Simulation summary

compound; space group; method; unit cell dimension a [Å]; b lattice parameter [Å]; length of lattice vector c [Å]; lab value
LBO (LiB3O5); Pna21; optB86b-vdW; 8.389; 7.376; 5.210; a = 8.511, b = 7.411, c = 5.173 Å (298 K, diffraction, on the paper's own axes)